DFT results

EuLaI4 (C2/c)
functional: DFT (PBEsol)
DOS spin polarization near E_F: 15.62 %
maximum local spin moment: 6.954 μ_B

ZrSn2S5Se (Cm), free-standing 2D crystal, 1 layer
functional: DFT (LDA)
remark: doubtful: it includes the strain energy of another functional's geometry
formation energy per atom: -0.77 eV atom⁻¹

CaMgGa3 (I-4m2)
functional: DFT (r2SCAN)
formation energy per atom: -0.44 eV atom⁻¹

MnFe2PtNi4 (Amm2)
functional: r2SCAN+rVV10
magnetic moment per atom: 1.66 Bohr magnetons per atom

Ba2Au5Ge3 (P-4m2), neutral Au vacancy (site 2 of 4), 30-atom cell, from the pure elements
functional: DFT (PBEsol)
formation energy E_f: 0.70 eV

Zr3Zn3N (Fd-3m), Ga substituting for Zn (12-fold site), 1 in 12
functional: DFT (r2SCAN)
density of states N(E) averaged over approximately E_F ± 0.4 eV: 0.597 states/eV per atom

Pd3Mg (Fmmm)
functional: DFT (LDA)
calculated band-gap energy: 0.00 eV

Hf3Zr3GaSb2 (P-62m)
functional: DFT (r2SCAN)
a-axis lattice constant: 7.551 angstrom
c lattice constant: 3.923 angstrom
crystallographic density D_x: 9.621 g/cm³
average distance from each atom to its closest neighbor: 2.849 angstrom
shortest interatomic contact: 2.680 angstrom

HfTiPd (Pnma)
functional: hybrid DFT (HSE06)
remark: doubtful: it includes the strain energy of another functional's geometry
formation energy per atom: -0.47 eV atom⁻¹

2H-copper aluminum dioxide
functional: hybrid DFT (HSE06)
atomic volume: 10.0 Å³ per atom
experimental value: volume = 9.99 Å³/atom (diffraction)

Ca3Pt4Zn7 (P-1), Ta_Ca center (18-fold site), 1 in 6
functional: r2SCAN+SOC
density of states N(E) averaged over approximately E_F ± 0.4 eV: 0.380 states/eV per atom

strontium tellurite (P2_1/c), Ga_Te center, 1 in 8
functional: DFT (r2SCAN)
total spin magnetic moment of the cell: 1 μ_B
maximum local spin moment: 0.222 μ_B

Li3CeAs2 (P-3m1)
functional: PET-OMat-S (machine-learned potential)
atomic volume: 18.6 Å³ per atom

Cd2Hg2ZnSe3S2 (Cm)
functional: DFT (r2SCAN)
formation energy per atom: -0.56 eV atom⁻¹

Ba2LaNbO6 (C2/m), P_O center (5-fold site), 1 in 24
functional: r2SCAN+D3(BJ)-ATM
calculated largest gap near E_F: 1.460 eV
calculated ε(lowest unoccupied) − ε(highest occupied): 0.793 eV

TaMoSi(010) surface (Ima2), 12.0 Å film
functional: DFT (PBEsol)
density of states N(E) averaged over approximately E_F ± 0.2 eV: 0.812 states/eV per atom

Mn3CrPt12 (Im-3m)
functional: DFT (r2SCAN)
bulk modulus B: 229 GPa

V2CGe (R3m)
functional: hybrid DFT (HSE06)
density of states N(E) averaged over approximately E_F ± 0.4 eV: 0.438 states/eV per atom

elemental chromium(001) surface (Pm-3n), 6.2 Å film
functional: ADP (force field)
surface energy: 2.11 J/m2
experimental value: Cr (bcc, Im-3m): mean surface energy = 2.2 J/m²

CaMnCl6, Mn_Cl⁰ center in a sheet, 32-atom cell
functional: HISS
remark: doubtful: a label or description may not fit the structure that was computed
calculated largest gap near E_F: 1.688 eV
calculated ε(lowest unoccupied) − ε(highest occupied): 1.688 eV
total spin magnetic moment of the cell: 20 μ_B
maximum local spin moment: 4.567 μ_B

monoclinic aluminum orthoniobate, Ir_Nb center, 25% Ir
functional: HISS
calculated largest gap near E_F: 2.957 eV
calculated ε(lowest unoccupied) − ε(highest occupied): 2.957 eV
total spin magnetic moment of the cell: 2 μ_B

Ca4Mg3 (R-3)
functional: DFT (LDA)
remark: doubtful: it includes the strain energy of another functional's geometry
formation energy per atom: -0.05 eV atom⁻¹

Rh2CoCu2Al5 (Amm2)
functional: hybrid DFT (HSE06)
remark: doubtful: it includes the strain energy of another functional's geometry
formation energy per atom: -0.74 eV atom⁻¹

KSnH(010) surface (P2_1/m), 6.9 Å film
functional: sX-LDA
calculated band-gap energy: 1.29 eV